Calculated properties

| formula | space group | functional | atomic volume [Å³/atom] | experiment |
|---|---|---|---|---|
| L12 CrPt3 | - | DFT (LDA) | 14.1 | volume = 14.52 Å³/atom (diffraction) |
| YVGe | P4/nmm | DFT-PBEsol | 18.9 | - |
| AuInSe3Sn | Cmcm, #63 | r²SCAN+D3(BJ)-ATM | 25.3 | - |
| CaHSbZn | R3m, #160 | SevenNet-l3i5+D3(BJ) (machine-learned potential) | 20.4 | - |
| Sn5S6Se4 | C2/m | PET-OMat-S+D3(BJ) (machine-learned potential) | 24.0 | - |
| ordered In0.5Ga0.5SeTe | P1, #1 | DFT-r2SCAN | 30.0 | - |
| Pt2NiZn | I4/mmm | MACE-MPA-0 (machine-learned potential) | 14.0 | - |
| Ge2MgRu2 | I4/mmm, #139 | DFT-PBEsol | 16.8 | - |
| ordered W0.75Mo0.25 | P4/nmm, #129 | DFT-r2SCAN | 15.8 | - |
| AuRbS2Se | C2/c, #15 | DFT-PBEsol | 26.9 | - |
| ClI2Rh | C2/m, #12 | rVV10 | 30.2 | - |
| RbKCa2Sb2 | P4mm | PET-OMat-S (machine-learned potential) | 40.7 | - |
| ordered TiS0.5SeTe0.5 | Pm, #6 | r²SCAN+D3(BJ) | 22.8 | - |
| Ag2CuTaTe4 | P-42m, #111 | DFT-PBEsol | 29.1 | - |
| Mg2TaN3 | C2/m | DFT-r2SCAN | 10.4 | - |
| Hf2N2O | P2_1/m, #11 | DFT-PBEsol | 12.2 | - |